According to PBE, LaGdCuO4 (I4mm) (-0.75% biaxial strain in the (001) plane) has a lattice parameter a of 3.933 angstrom, a c of 12.38 angstrom, a ρ_calc of 7.349 g/cc, an average nearest-neighbour interatomic distance of 2.163 angstrom, a smallest first-neighbour distance of copper of 1.967 angstrom and a longest Cu–neighbour distance in the first coordination sphere of 1.967 angstrom. At the PBEsol level, a two-dimensional (2D) nanosheet of Mo3Se4 shows a lattice parameter a of 3.113 angstrom, an average nearest-neighbour interatomic distance of 2.524 angstrom and a vertical height h between the lowest and highest atoms of 11.32 angstrom. According to PBEsol, TiTaSi2 (P-6m2) (+1.2% uniaxial strain along [001]) has a lattice parameter a of 2.924 angstrom, a c of 8.250 angstrom, a ρ_calc of 7.809 g/cc, an average nearest-neighbour interatomic distance of 2.647 angstrom, a smallest first-neighbour distance of titanium of 2.634 angstrom and a longest Ti–neighbour distance in the first coordination sphere of 2.924 angstrom. According to PBEsol, Mn3ZnN (Pm-3m) has a lattice parameter a of 3.727 angstrom, a ρ_calc of 7.834 g/cc, an average nearest-neighbour interatomic distance of 2.018 angstrom, a smallest first-neighbour distance of zinc of 2.635 angstrom and a longest Zn–neighbour distance in the first coordination sphere of 2.635 angstrom. Measurements on Mn3ZnN (Pm-3m) find a = 3.902 Å (295 K). According to PBEsol, MnFeNi2 (P4/mmm) (remark: not the ground state) has a lattice parameter a of 3.487 angstrom, a c of 3.531 angstrom, a ρ_calc of 8.822 g/cc and an average nearest-neighbour interatomic distance of 2.466 angstrom. According to PBE, Y2Re4SiGeC2 (Amm2) (+1.6% biaxial strain in the (001) plane) has a lattice parameter a of 7.494 angstrom, a lattice parameter b of 4.032 angstrom, a c of 10.75 angstrom, a ρ_calc of 10.71 g/cc, an average nearest-neighbour interatomic distance of 2.222 angstrom and a smallest first-neighbour distance of yttrium of 2.780 angstrom. At the LDA level, La2AlRuO6 (P4/mmm) shows a lattice parameter a of 3.824 angstrom, a c of 7.634 angstrom, a ρ_calc of 7.464 g/cc, an average nearest-neighbour interatomic distance of 2.042 angstrom, a smallest first-neighbour distance of aluminum of 1.828 angstrom and a longest Al–neighbour distance in the first coordination sphere of 1.912 angstrom. At the PBEsol level, zinc-blende GaP (F-43m) shows a lattice parameter a of 5.437 angstrom, a ρ_calc of 4.162 g/cc and an average nearest-neighbour interatomic distance of 2.354 angstrom. Experimentally, it has a = 5.449 Å (300 K) and a density of 4.1297 g/cm³ (single crystal, 300 K). According to r²SCAN, MgSiAs2O8 (Amm2) has a lattice parameter a of 5.797 angstrom, a lattice parameter b of 6.396 angstrom, a c of 7.231 angstrom, a ρ_calc of 4.090 g/cc, an average nearest-neighbour interatomic distance of 1.715 angstrom and a smallest first-neighbour distance of silicon of 1.793 angstrom. According to r²SCAN, perovskite NaSbO3 (Pnma) (started as Pnma) has a lattice parameter a of 5.462 angstrom, a lattice parameter b of 7.672 angstrom, a c of 5.384 angstrom, a ρ_calc of 5.675 g/cc, an average nearest-neighbour interatomic distance of 2.041 angstrom and a smallest separation between any sodium atom and another atom of 2.288 angstrom. In the lab, NaSbO3 (Pnma) shows a = 5.438, b = 7.662, c = 5.382 Å (diffraction, on the paper's own axes). In the lab, NaSbO3 (brizziite, R-3) shows a density of 4.95 g/cm³ (calculated from X-ray cell). At the PBEsol level, Mg5ZnO6 (Cmmm) shows a lattice parameter a of 4.221 angstrom, a lattice parameter b of 12.67 angstrom, a c of 4.221 angstrom, a ρ_calc of 4.163 g/cc, an average nearest-neighbour interatomic distance of 2.102 angstrom and a smallest first-neighbour distance of zinc of 2.110 angstrom. According to PBE, NiCr2Mn2Ge4 (Cmce) has a lattice parameter a of 5.355 angstrom, a lattice parameter b of 14.25 angstrom and a c of 6.761 angstrom. At the PBE+D3(BJ) level, In6TeSSe4 (Cm) (-3.6% biaxial strain in the (001) plane) shows a lattice parameter a of 11.45 angstrom, a lattice parameter b of 4.004 angstrom, a c of 14.85 angstrom, a ρ_calc of 6.058 g/cc, an average nearest-neighbour interatomic distance of 2.664 angstrom and a smallest first-neighbour distance of sulfur of 2.574 angstrom. At the PBE level, YInSi2O7 (C2) (-3% uniaxial strain along [001]) shows a lattice parameter a of 6.872 angstrom, a lattice parameter b of 8.992 angstrom, a c of 4.620 angstrom, a ρ_calc of 4.417 g/cc, an average nearest-neighbour interatomic distance of 1.743 angstrom and a smallest first-neighbour distance of indium of 2.184 angstrom. At the PBEsol level, cubic double perovskite Cs2InSbBr6 shows a lattice parameter a of 11.50 angstrom, a ρ_calc of 4.283 g/cc, an average nearest-neighbour interatomic distance of 3.067 angstrom, a smallest first-neighbour distance of indium of 2.956 angstrom and a longest In–neighbour distance in the first coordination sphere of 2.956 angstrom. At the PBE level, TaAg3 (Pm-3m) (+1.5% uniaxial strain along [111]) shows a lattice parameter a of 4.171 angstrom, a ρ_calc of 11.55 g/cc, an average nearest-neighbour interatomic distance of 2.929 angstrom, a smallest first-neighbour distance of silver of 2.929 angstrom, a longest Ag–neighbour distance in the first coordination sphere of 2.969 angstrom and a strain averaged over the two transverse directions of -0.500 %. At the PBEsol level, InGa3N4 (Pmn21) shows a lattice parameter a of 3.256 angstrom, a lattice parameter b of 11.36 angstrom, a c of 5.317 angstrom, a ρ_calc of 6.415 g/cc and an average nearest-neighbour interatomic distance of 1.962 angstrom. According to PBEsol, HfCrNbN3 (Imm2) (at 16 GPa) has a lattice parameter a of 3.020 angstrom, a lattice parameter b of 4.300 angstrom, a c of 9.001 angstrom, a ρ_calc of 10.38 g/cc, an average nearest-neighbour interatomic distance of 2.084 angstrom and an average Cr-site bond length (6 nearest neighbors) of 2.090 angstrom. According to r²SCAN, Ba2SnPbO6 (P4/mmm) (at 12 GPa) has a lattice parameter a of 4.113 angstrom, a c of 8.236 angstrom, a ρ_calc of 8.301 g/cc, an average nearest-neighbour interatomic distance of 2.204 angstrom, a smallest first-neighbour distance of barium of 2.884 angstrom and a longest Ba–neighbour distance in the first coordination sphere of 2.936 angstrom. At the PBEsol level, Cu2O (Pn-3m) shows a lattice parameter a of 4.232 angstrom, a ρ_calc of 6.270 g/cc, an average nearest-neighbour interatomic distance of 1.833 angstrom, a smallest first-neighbour distance of copper of 1.833 angstrom and a longest Cu–neighbour distance in the first coordination sphere of 1.833 angstrom. When it is measured, a = 4.27 Å (cubic, 300 K) and the density is 6 g/cm³ (cubic, 298 K). At the PBE level, MgNiO2 (P3m1) shows a lattice parameter a of 3.008 angstrom, a c of 14.50 angstrom, a ρ_calc of 5.042 g/cc and an average nearest-neighbour interatomic distance of 2.111 angstrom. At the PBEsol level, AlBiFe2O6 (R3) (+3% uniaxial strain along [0001]) shows a lattice parameter a of 5.158 angstrom, a c of 14.27 angstrom, a ρ_calc of 6.719 g/cc, an average nearest-neighbour interatomic distance of 1.965 angstrom, a smallest first-neighbour distance of oxygen of 1.913 angstrom and a longest O–neighbour distance in the first coordination sphere of 2.115 angstrom. According to PBE, Si3Ge3N8 (Pm) (+1% biaxial strain in the (001) plane) has a lattice parameter a of 7.945 angstrom, a lattice parameter b of 3.044 angstrom, a c of 7.873 angstrom, a ρ_calc of 4.177 g/cc, an average nearest-neighbour interatomic distance of 1.777 angstrom and a smallest first-neighbour distance of germanium of 1.830 angstrom. According to PBE, ScFe6Al6 (Immm) has a lattice parameter a of 4.953 angstrom, a lattice parameter b of 8.412 angstrom and a c of 8.549 angstrom. According to r²SCAN, MgCdZn2S4 (P3m1) (+1% biaxial strain in the (0001) plane) has a lattice parameter a of 3.975 angstrom, a c of 12.87 angstrom, a ρ_calc of 3.731 g/cc, an average nearest-neighbour interatomic distance of 2.383 angstrom, a smallest first-neighbour distance of zinc of 2.330 angstrom and a longest Zn–neighbour distance in the first coordination sphere of 2.403 angstrom. According to PBE, TiW (Pm-3m) (-1.2% uniaxial strain along [111]) has a lattice parameter a of 3.175 angstrom, a ρ_calc of 12.02 g/cc, an average nearest-neighbour interatomic distance of 2.719 angstrom, a smallest first-neighbour distance of tungsten of 2.719 angstrom, a longest W–neighbour distance in the first coordination sphere of 2.760 angstrom and a strain averaged over the two transverse directions of 0.456 %. According to r²SCAN, Ta2Nb4CN2 (C2) (-1% uniaxial strain along [001]) has a lattice parameter a of 5.351 angstrom, a lattice parameter b of 9.274 angstrom, a c of 4.898 angstrom, a ρ_calc of 10.57 g/cc, an average nearest-neighbour interatomic distance of 2.162 angstrom and a smallest first-neighbour distance of niobium of 2.166 angstrom. According to PBE, RuCoSi4 (P4/mmm) has a lattice parameter a of 3.740 angstrom, a c of 5.964 angstrom, a ρ_calc of 5.420 g/cc and an average nearest-neighbour interatomic distance of 2.336 angstrom. According to PBE, Fe2CoPd2Ni (Amm2) (+3% uniaxial strain along [010]) has a lattice parameter a of 3.732 angstrom, a lattice parameter b of 3.809 angstrom, a c of 10.94 angstrom, a ρ_calc of 9.448 g/cc, an average nearest-neighbour interatomic distance of 2.567 angstrom and a smallest first-neighbour distance of iron of 2.556 angstrom. At the r²SCAN+rVV10 level, ordered Sn0.5Ge0.5Se0.25Te0.75 (Pm) (+1% biaxial strain in the (001) plane) (remark: doubtful: two programs disagree under rev-vdW-DF2) shows a lattice parameter a of 4.734 angstrom. At the PBEsol level, NbSnS4 (Cmmm) shows a lattice parameter a of 8.324 angstrom, a lattice parameter b of 8.465 angstrom, a c of 3.689 angstrom, a ρ_calc of 4.342 g/cc and an average nearest-neighbour interatomic distance of 2.455 angstrom. At the PBEsol level, ordered Hf0.5Zr0.25Ti0.25O2 (P-42m) (-1.5% biaxial strain in the (001) plane) shows a lattice parameter a of 4.962 angstrom, a c of 5.102 angstrom, a ρ_calc of 8.249 g/cc, an average nearest-neighbour interatomic distance of 1.977 angstrom, a smallest first-neighbour distance of zirconium of 2.118 angstrom and a longest Zr–neighbour distance in the first coordination sphere of 2.254 angstrom.